Simulation summary

- monoclinic BaSr$_2$Mn$_2$Si$_4$O$_{14}$ in C2: HSE06 hybrid DFT unit-cell edge length a 14.66 Å, b-axis length 7.784 Å, cell length c 5.169 Å; vs measured: a = 14.59, b = 7.769, c = 5.141 Å (diffraction structure determination, on the paper's own axes)
- orthorhombic AuAg$_{12}$Sn$_3$ in Amm2, neutral Ag vacancy (site 6 of 7), calculated in a cell of 32 atoms: HSEsol density of states N(E) averaged over approximately E$_F$ ± 0.4 eV 0.258 states/eV per atom
- Y6Au5Sn in Cmmm, (010) surface, 7.6 Å film: DFT (PBEsol) work function φ 3.36 eV
- Na3Sr2CaSb2Bi in Amm2, (010) surface, 7.0 Å film: r2SCAN meta-GGA calculated minimum vertical band gap 0.555 eV
- ScAl2Si2 in P-3m1: r2SCAN meta-GGA density of states N(E) averaged over approximately E$_F$ ± 0.4 eV 0.314 states/eV per atom
- tetragonal NiAu(001) in P4/nmm, thickness t = 13.9 Å: HSE06 hybrid DFT (remark: doubtful: it includes the strain energy of another functional's geometry) surface energy per unit area 0.85 J m⁻²
- TaGaOCl4 in C2, sheet, 2 layers: r2SCAN meta-GGA effective mass of electrons 0.78 m_0
- tetragonal Ba$_2$MgZn$_3$Si$_4$ in P$\bar{4}$m2: SG4 density of states N(E) averaged over approximately E$_F$ ± 0.4 eV 0.253 states/eV per atom
- monoclinic ZnSnAsSb in Cc: HSE06 hybrid DFT calculated widest band gap in the vicinity of the Fermi level 0.445 eV, calculated highest occupied to lowest unoccupied eigenvalue gap 0.445 eV
- tetragonal UAsS in P4/nmm: DFT (PBEsol) total magnetic moment per atom 0.73 μ_B/atom; vs measured: saturation moment per atom 0.39 μB (4.2 K, spontaneous moment from easy-axis magnetisation)
- scheelite-type lithium scandium tetrafluoride(001), thickness t = 7.5 Å: PET-MAD-S 1.6+D3(BJ) (machine-learned potential) surface energy per unit area 0.71 J m⁻²
- hexagonal CoCu$_2$(11$\bar{2}$0) in P$\bar{6}$m2, thickness t = 3.7 Å: HSEsol total magnetic moment per atom 0.71 μ_B/atom